{"compound": "ZrSiC₂", "space_group": "P3m1, No. 156", "method": "GW (G0W0@PBE)", "calculated band gap [eV]": 1.52}
{"compound": "cubic perovskite PbZrO₃", "method": "DFT-PBEsol", "energy relative to the Amm2 structure [meV/atom]": 44.72}
{"compound": "CaCH2O3Cl", "space_group": "C2/m", "system": "+2% biaxial strain in the (001) plane, other dimensions held", "method": "DFT-PBEsol", "mean distance to the nearest neighbour [Å]": 1.425, "shortest distance from O to its first shell of neighbours [Å]": 1.000, "longest distance from O to its first shell of neighbours [Å]": 1.267}
{"compound": "thiospinel CuCo₂S₄", "system": "at 2.5 gigapascals", "method": "DFT-PBEsol", "lattice constant a [Å]": 9.272, "density [g/cm³]": 5.160, "mean distance to the nearest neighbour [Å]": 2.207, "shortest distance from Co to its first shell of neighbours [Å]": 2.210, "longest distance from Co to its first shell of neighbours [Å]": 2.210, "change in volume [%]": -1.772, "experimental value": "CuCo2S4 (carrollite, Fd-3m) at ambient pressure: density = 4.83 g/cm³; CuCo2S4 (spinel (H1_1), Fd-3m) at ambient pressure: a = 9.48 Å"}
{"compound": "ordered Hf₀.₇₅Zr₀.₂₅N", "space_group": "Cmmm, No. 65", "system": "ε_biax = +1.5% in the (001) plane", "method": "MACE-MPA-0 (machine-learned potential)", "energy relative to the unstrained cell [meV/atom]": 7.157, "mean in-plane stress, positive in tension [GPa]": 6.319}
{"compound": "spinel ZnGa₂O₄", "system": "+3% uniaxial strain parallel to [111]", "method": "MACE-MPA-0 (machine-learned potential)", "volume [Å³ per atom]": 11.0}
{"compound": "CdZn₂O₃", "space_group": "P3m1, No. 156", "system": "ε_biax = +1% in the (0001) plane", "method": "DFT-PBE", "lattice constant a [Å]": 3.406, "lattice constant c [Å]": 16.55, "density [g/cm³]": 5.814, "mean distance to the nearest neighbour [Å]": 2.026, "shortest distance from Cd to its first shell of neighbours [Å]": 2.169, "longest distance from Cd to its first shell of neighbours [Å]": 2.235}
{"compound": "LaBiGa₂O₆", "space_group": "R3, No. 146", "method": "DFT-PBE", "lowest optical phonon at the zone centre (negative if imaginary) [cm⁻¹]": 90.54, "mean electronic relative permittivity": 5.645, "long-wavelength refractive index (mean over directions)": 2.376, "birefringence (extraordinary less ordinary index)": -0.078}
{"compound": "PtPdNi₂Ge₄", "space_group": "Pm, No. 6", "system": "uniaxially strained by -2.25% along [010], zero transverse strain", "method": "PET-OMat-S (machine-learned potential)", "energy relative to the unstrained cell [meV/atom]": 4.074, "uniaxial stress, positive in tension [GPa]": -3.832}
{"compound": "4H-SiC", "system": "ε_biax = +0.8% in the (0001) plane", "method": "HSE06@PBE", "calculated smallest direct gap [eV]": 4.421, "experimental value": "unstrained SiC (cubic, F-43m): smallest direct gap = 6.0 eV (300 K)"}
{"compound": "ordered Ge₀.₂₅Si₀.₇₅", "space_group": "Fmm2, No. 42", "system": "ε_biax = +1% in the (100) plane", "method": "DFT-PBE", "volume [Å³ per atom]": 22.8}
{"compound": "CuAu-ordered GaAlAs2", "space_group": "P-4m2", "system": "-1% biaxial strain in the (001) plane", "method": "SCAN", "volume [Å³ per atom]": 22.6}
{"compound": "ordered Si₀.₅Ge₂.₅N₄", "space_group": "Pm, No. 6", "method": "LAK", "calculated smallest direct gap [eV]": 3.374}
{"compound": "CaFCl", "space_group": "P63/mmc", "system": "+2% biaxial strain in the (11-20) plane", "method": "PET-OMAD-S (machine-learned potential)", "energy relative to the unstrained cell [meV/atom]": 2.937, "mean in-plane stress, positive in tension [GPa]": 1.132}
{"compound": "AgMn₃NbO₆", "space_group": "R-3c, No. 167", "method": "PBE+U", "volume [Å³ per atom]": 12.9}
{"compound": "Rb₄KFe₃O₆", "space_group": "I-42d, No. 122", "method": "PBE+U", "net moment [μB per atom]": 0.21}
{"compound": "Ti₃Al₅", "space_group": "Pmmm, No. 47", "system": "uniaxially strained by +2% along [100], zero transverse strain", "method": "DFT-r2SCAN", "density of states within about 0.2 eV of the Fermi level [states/eV per atom]": 0.545}
{"compound": "Sc₂SeTe₂", "space_group": "P-6m2, No. 187", "system": "ε_biax = -1% in the (0001) plane", "method": "PET-OMAD-S (machine-learned potential)", "energy relative to the unstrained cell [meV/atom]": 2.779, "mean in-plane stress, positive in tension [GPa]": -1.539}
{"compound": "InGaAl2N4", "space_group": "P3m1", "system": "-1% biaxial strain in the (11-20) plane", "method": "SevenNet-0 (machine-learned potential)", "volume [Å³ per atom]": 12.1}
{"compound": "CdP4", "space_group": "P21/c", "system": "+2.25% uniaxial strain along [001]", "method": "DFT-PBEsol", "lattice constant a [Å]": 5.189, "lattice constant b [Å]": 5.092, "lattice constant c [Å]": 7.772, "density [g/cm³]": 3.875, "mean distance to the nearest neighbour [Å]": 2.275, "shortest distance from P to its first shell of neighbours [Å]": 2.188, "experimental value": "CdP4 (P21/c): a = 5.27, b = 5.19, c = 7.66 Å (X-ray diffraction, on the paper's own axes); unstrained CdP4 (monoclinic, P21/c): density = 3.9 g/cm³"}
{"compound": "W₂MoO₉", "space_group": "P4/mmm, No. 123", "method": "DFT-r2SCAN", "remark": "doubtful: it includes the strain energy of another functional's geometry", "energy of formation [eV per atom]": -2.14}
{"compound": "chalcopyrite CuGaTe₂", "system": "same cell size and shape as CuAlTe₂", "method": "DFT-PBEsol", "elastic constant C33 [GPa]": 78.06, "elastic constant C44 [GPa]": 35.73, "Poisson's ratio (Hill average)": 0.292, "longitudinal speed of sound in a polycrystal [km/s]": 3.897, "transverse speed of sound in a polycrystal [km/s]": 2.111, "elastic Debye temperature [K]": 234.3, "experimental value": "unstrained CuGaTe2 (I-42d): longitudinal speed of sound = 3.98 km/s (roughly, by ultrasonic pulses), transverse speed of sound = 2.12 km/s (by ultrasonic pulses), Debye temperature = 229 K (from elastic constants, from speeds of sound)"}
{"compound": "olivine-type LiCoAsO₄", "method": "PBE+U", "lattice constant a [Å]": 10.73, "lattice constant b [Å]": 5.970, "lattice constant c [Å]": 4.938, "experimental value": "a = 10.461, b = 5.997, c = 4.887 Å (powder XRD, on the paper's own axes)"}
{"compound": "K3As", "space_group": "Fm-3m", "system": "+2% biaxial strain in the (110) plane", "method": "DFT-PBEsol", "calculated smallest direct gap [eV]": 0.529}
{"compound": "rock-salt CaSe", "space_group": "Fm-3m, No. 225", "method": "DFT-PBEsol", "hole mass (harmonic mean over directions) [m_e]": 0.377}
{"compound": "FeNbSe₄", "space_group": "Cm, No. 8", "system": "ε_biax = +0.5% in the (100) plane", "method": "DFT-r2SCAN", "density of states at the Fermi level [states/eV per atom]": 0.240}
{"compound": "Nb₃W₂Mo", "space_group": "P3m1, No. 156", "system": "-0.8% uniaxial strain parallel to [11-20]", "method": "DFT-PBE", "volume [Å³ per atom]": 16.9}
{"compound": "MgZnGeSb₂", "space_group": "P-6m2, No. 187", "method": "PET-MAD-S 1.6 (machine-learned potential)", "elastic constant C44 [GPa]": 2.75, "Poisson's ratio (Hill average)": 0.397}
{"compound": "Ag3Cu2NiSn2", "space_group": "Pmm2", "system": "-0.5% biaxial strain in the (010) plane", "method": "DFT-PBEsol", "remark": "doubtful", "energy relative to the unstrained cell [meV/atom]": 0.472}
{"compound": "TiTaAl₆", "space_group": "P4/mmm, No. 123", "system": "ε_biax = -1% in the (001) plane", "method": "PET-MAD-S 1.6 (machine-learned potential)", "energy relative to the unstrained cell [meV/atom]": 2.749, "mean in-plane stress, positive in tension [GPa]": -2.902}
{"compound": "Co8Ge3Si", "space_group": "Pmm2", "method": "DFT-PBEsol", "density [g/cm³]": 9.108, "mean distance to the nearest neighbour [Å]": 2.315, "lattice constant a [Å]": 3.922, "lattice constant b [Å]": 4.906, "lattice constant c [Å]": 6.797, "mean distance from the Co site to its first shell of neighbours [Å]": 2.513}
{"compound": "SnSi₆C₇", "space_group": "R3m, No. 160", "method": "DFT-PBEsol", "volume [Å³ per atom]": 11.1}